Computed values

elemental silicon-I by r2SCAN+rVV10 => volume 20.0 Å³ per atom [experimental value: volume 20.02 Å³/atom (298 K, diffraction)]